First-principles data

Within MS1, low-pressure magnesium boron nitride (-1.5% biaxial strain in the (0001) plane) is found to have a theoretical direct band gap of 2.026 eV. BiScSb2Se2Te4 in Pm, monoclinic (+1% biaxial strain in the (010) plane) was studied in DD-RSH-CAM, where its theoretical direct band gap equals 1.140 eV. Within GLLB-SC, ZnMgSeS in P1, triclinic (+2.4% biaxial strain in the (001) plane, other dimensions held) is found to have a theoretical direct band gap of 3.325 eV. MgSbSe2I in C2/m, monoclinic (+0.8% uniaxial strain along [100]) was studied in PBEsol, where its theoretical direct band gap equals 1.406 eV. Within PBEsol, Al3Ga2InP6 in P-4m2, tetragonal is found to have a theoretical direct band gap of 1.508 eV. Within HLE16, Rh2Ti2AsP in P-4m2, tetragonal (on the lattice of Zr2Rh2AsP) is found to have a theoretical direct band gap of 0.564 eV. Within r2SCAN, Na2Rb2STe in P4mm, tetragonal (on the lattice of Cs2Na2STe) is found to have a theoretical direct band gap of 2.282 eV. Within MS-B86bl, CuMgRbSe2 in Cmme, orthorhombic is found to have a theoretical direct band gap of 2.409 eV. Within HISS, ZrPt2S5Se in P3m1 (on the lattice of TiPt2S5Se) is found to have a theoretical direct band gap of 2.050 eV. BAl4As4Sb in I-4m2, tetragonal (+4.5% shear strain between [100] and [001]) was studied in HSE06, where its theoretical direct band gap equals 1.016 eV, its E_strain equals 7.674 meV atom⁻¹ and its shear stress component equals 2.468 GPa. chalcopyrite magnesium germanium arsenide (at 3 GPa) was studied in MS-PBEl, where its theoretical direct band gap equals 1.306 eV. Ag2PbGeS2Se2 in C2 was studied in HSE06, where its theoretical direct band gap equals 2.374 eV and its hole eff. mass (directional harmonic avg.) equals 0.655 mₑ. SiGe in R-3m was studied in LDA, where its theoretical direct band gap equals 0.484 eV. Experiment gives ScVO4 (I41/amd) an optical gap of 3.49 eV (77 K, lowest band of the luminescence excitation spectrum). Within DD-r²SCANH, zircon-type ScVO4 in I41/amd is found to have a theoretical direct band gap of 4.898 eV. Within WC, B3As2Sb in I-4m2, tetragonal (+2.25% shear strain between [001] and [110]) is found to have a theoretical direct band gap of 0.788 eV. Within r2SCAN, ordered BaS0.25Se0.75 in Pmmm, orthorhombic is found to have a theoretical direct band gap of 2.409 eV. Zn2HgTe3 in P3m1, trigonal (+2.4% shear strain between [1-100] and [11-20]) was studied in HSE06, where its theoretical direct band gap equals 1.008 eV, its E_strain equals 1.249 meV atom⁻¹ and its shear stress component equals 0.536 GPa. Within HISS+SOC, ScLiS2 in P3m1 is found to have a theoretical direct band gap of 4.342 eV. hafnium disulfide (HfS2) in Fd-3m, cubic was studied in LDA, where its theoretical direct band gap equals 0.229 eV. TiSSe in Pnma, orthorhombic was studied in MS1 (remark: doubtful: the gap is so narrow that the bands may be crossed or inverted), where its theoretical direct band gap equals 0.426 eV. Within HSE06, CaMgO2 in R-3m, rhombohedral (-2.4% biaxial strain in the (0001) plane, other dimensions held) is found to have a theoretical direct band gap of 6.448 eV. SnHgNa2Cl6 in R3, rhombohedral was studied in r²SCANh, where its theoretical direct band gap equals 2.880 eV. PtSn2S3Se3 in P3m1 was studied in r2SCAN, where its theoretical direct band gap equals 1.499 eV. TaAu3Se4 in P-43m, cubic was studied in TPSSh, where its theoretical direct band gap equals 1.718 eV. Within HSE06, CaNa2GeCl6 in R3, rhombohedral (-1.5% biaxial strain in the (0001) plane) is found to have a theoretical direct band gap of 5.147 eV. AgNO3 in R3c was studied in RS-DDH, where its theoretical direct band gap equals 3.755 eV. tetragonal SiS2 in I-42d was studied in sX-LDA, where its theoretical direct band gap equals 3.864 eV. ordered GaP0.8Sb0.2 in R3m, rhombohedral was studied in r²SCAN+rVV10, where its theoretical direct band gap equals 0.233 eV. Tl2La2SSe3 in P3m1, trigonal (on the lattice of Y2Tl2SSe3) was studied in r2SCAN, where its theoretical direct band gap equals 2.189 eV. VAg3Te4 in P-43m, cubic (-2% biaxial strain in the (110) plane) was studied in HISS, where its theoretical direct band gap equals 1.514 eV, its E_strain equals 2.515 meV atom⁻¹ and its ⟨σ_∥⟩ (tension positive) equals -0.584 GPa. Ga3AlAsSb3 in Pmm2 (-1.2% biaxial strain in the (100) plane) was studied in LDA, where its theoretical direct band gap equals 0.251 eV. Within GLLB-SC, ordered Al0.25Ga0.75P in P3m1, trigonal (+3.6% shear strain between [0001] and [1-100]) is found to have a theoretical direct band gap of 2.376 eV.